1. NbPtCu2 (P4/mmm, #123): HSE06 hybrid DFT min. optical phonon freq. at Γ (imag. as negative) 73.32 cm⁻¹
2. Al5PBi2Sb2 (R3m), +1.6% biaxial strain in the (0001) plane: DFT (PBEsol) min. optical phonon freq. at Γ (imag. as negative) 28.15 cm⁻¹
3. A15 V3Ir, under uniaxial strain of +3% in the [001] direction: HSE06 hybrid DFT V/N 13.5 Å³/atom; vs experimental value: unstrained V3Ir (Pm-3n): volume = 13.70 Å³/atom (diffraction)
4. LaSCl (Pnma, #62): HSE06 hybrid DFT computed band gap 2.70 eV
5. cubic antiperovskite Sr3SnO: SevenNet-0 (machine-learned potential) Γ-point frequency of the computational cell's topmost phonon branch 244.3 cm⁻¹
6. ordered In0.5Ga0.125Al0.375Sb (I-4m2, #119): HSE06 hybrid DFT effective mass of electrons 0.06 m_0
7. MgGeSbAsO8 (Cm): vdW-DF-cx ΔH_f -1.47 eV/atom
8. CaClI (C2/m, #12), under uniaxial strain of +3% in the [001] direction: HISS computed band gap 5.78 eV